{"formula": "double perovskite NbYBa2O6", "xc": "WC", "computed Eg [eV]": 3.06, "experimental value": "band gap = 3.8 eV (powder, diffuse reflectance)"}